Calculated properties

LDA run on tetragonal CsRbSnBr₄Cl₂ [I4̄m2, No. 119] finished: volume per atom = 30.3 Å³ per atom
PBE run on trigonal In₂GaAs₃ [P3m1, No. 156] finished: volume per atom = 27.7 Å³ per atom
SevenNet-0 (machine-learned potential) run on trigonal MgCd₅O₆ [P31m, No. 157] finished: volume per atom = 16.2 Å³ per atom
PET-OMAD-S (machine-learned potential) run on rhombohedral ZrTiTa₁₂ [R3̄, No. 148] finished: volume per atom = 17.8 Å³ per atom
PBE+D3(BJ) run on ZrBr2Cl2 [P2] finished: volume per atom = 29.9 Å³ per atom
PBEsol run on trigonal Mg₄S₂SeTe [P3m1, No. 156] finished: volume per atom = 25.8 Å³ per atom
revPBE run on monoclinic GeSi₃ [P2/m, No. 10] finished: volume per atom = 21.6 Å³ per atom
LDA run on alpha-PbO2-type stannic oxide [Pbcn, No. 60] finished: volume per atom = 11.9 Å³ per atom; vs observed: SnO2 (P42/mnm): volume = 11.92 Å³/atom (diffraction)
PET-MAD-S 1.6+D3(BJ) (machine-learned potential) run on monoclinic Al₇InP₆As₂ [C2, No. 5] finished: volume per atom = 21.4 Å³ per atom
PBE+D3(BJ) run on rhombohedral bismuth iodide finished: volume per atom = 42.2 Å³ per atom; vs observed: volume = 42.23 Å³/atom (diffraction)
MACE-MPA-0 (machine-learned potential) run on monoclinic Ga₄Al₃InP₈ [Pm, No. 6] finished: volume per atom = 21.5 Å³ per atom
PET-MAD-S 1.6 (machine-learned potential) run on Cs2NF [Imm2] finished: volume per atom = 26.9 Å³ per atom
PBEsol run on MnP-type nickel monosilicide finished: volume per atom = 11.8 Å³ per atom; vs observed: volume = 12.15 Å³/atom (diffraction)
PET-OMat-S (machine-learned potential) run on zinc-blende CuCl [F-43m] finished: volume per atom = 19.7 Å³ per atom; vs observed: volume = 19.90 Å³/atom (diffraction)
PET-OMat-S (machine-learned potential) run on orthorhombic HfTiGe₂Si₂ [F222, No. 22] finished: volume per atom = 16.2 Å³ per atom
PBEsol run on cubic V₃Cr [Fm3̄m, No. 225] finished: volume per atom = 12.4 Å³ per atom
PET-OMat-S (machine-learned potential) run on RuNi2Al3 [Cmmm] finished: volume per atom = 12.6 Å³ per atom
MACE-MPA-0 (machine-learned potential) run on NaBaPbReO6 [F-43m] finished: volume per atom = 14.5 Å³ per atom
PET-OMat-S (machine-learned potential) run on hexagonal HfTaN₂ [P6̄m2, No. 187] finished: volume per atom = 11.1 Å³ per atom
r²SCAN run on Sc4AlCu3 [Im-3m] finished: volume per atom = 17.7 Å³ per atom
PBE run on orthorhombic Sn₃Sb₂As [Immm, No. 71] finished: volume per atom = 27.9 Å³ per atom
PET-OMAD-S (machine-learned potential) run on CuAu-ordered Ga₂SbAs [P4̄m2, No. 115] finished: volume per atom = 25.5 Å³ per atom
SevenNet-0 (machine-learned potential) run on rhombohedral Ca₃SnTa₄O₁₄ [R3̄m, No. 166] finished: volume per atom = 13.5 Å³ per atom
MACE-MPA-0 (machine-learned potential) run on monoclinic Ni₃Sn₂Sb₂ [C2/m, No. 12] finished: volume per atom = 18.7 Å³ per atom